Computed values

YCuSnS3 (Ama2) / PBEsol (remark: without LO-TO splitting) / highest Γ-point phonon frequency 300 cm⁻¹
tetragonal NiMoSi2 (P4/nmm, No. 129) / HSE06 / compression modulus 215 GPa
orthorhombic CdBeO2 (Pmc2_1, No. 26) / RPA@r2SCAN / E_form -2.0 eV atom⁻¹
orthorhombic Ti3ZrN2 (Imma, No. 74), at 2 GPa / r2SCAN / average DOS within approximately ±0.4 eV of the Fermi level 0.482 states/eV per atom
orthorhombic CrMo3 (Immm, No. 71) / WC / average DOS within approximately ±0.2 eV of the Fermi level 0.698 states/eV per atom / ⟨vF⟩ 5.848 10⁵ m/s
LaPdCuZn (R3m), -3.6% biaxial strain in the (11-20) plane / PBEsol / average DOS within approximately ±0.2 eV of the Fermi level 0.554 states/eV per atom / ⟨vF⟩ 4.972 10⁵ m/s / half-trace of the in-plane stress tensor (compression negative) -5.340 GPa
zinc-blende GaSb (F-43m, No. 216), (110) biaxial strain, ε = +3% / HSE06 (remark: doubtful: the result may have an error that comes from the set-up or the analysis) / computed minimum direct energy gap 0.257 eV / E_strain 20.52 meV atom⁻¹ / half-trace of the in-plane stress tensor (compression negative) 3.912 GPa; vs experimental value: unstrained GaSb (zinc blende, F-43m): band gap = 0.81 eV (0 K, low-temperature photoluminescence)
trigonal CuScSSe (P3m1, No. 156) / PBEsol (remark: without LO-TO splitting) / highest Γ-point phonon frequency 352 cm⁻¹
orthorhombic Si4GeSn3 (Cmm2, No. 35) / TPSS / average DOS within approximately ±0.2 eV of the Fermi level 0.029 states/eV per atom
NaLaYAg (P4mm) / WC / average DOS within approximately ±0.2 eV of the Fermi level 0.978 states/eV per atom
tetragonal KCsH2I4 (I422, No. 97), at 1.5 GPa / HSE06 (remark: without LO-TO splitting) / highest Γ-point phonon frequency 739 cm⁻¹
orthorhombic TiRu2HfO8 (Cmmm, No. 65) / PBEsol / compression modulus 241 GPa
Pb6SSe5 (C2/m) / r2SCANh / computed band-gap energy 0.9 eV
tetragonal AgPtTi (I4mm, No. 107) / SCAN+rVV10 / E_form -0.7 eV atom⁻¹
triclinic SnB2ZrS3O3 (P1, No. 1) / MACE-MPA-0 (machine-learned potential) (remark: without LO-TO splitting) / highest Γ-point phonon frequency 1203 cm⁻¹
rhombohedral TiHfZn2O6 (R3, No. 146) / r2SCAN+rVV10 (remark: doubtful) / average electron effective mass 3.32 mₑ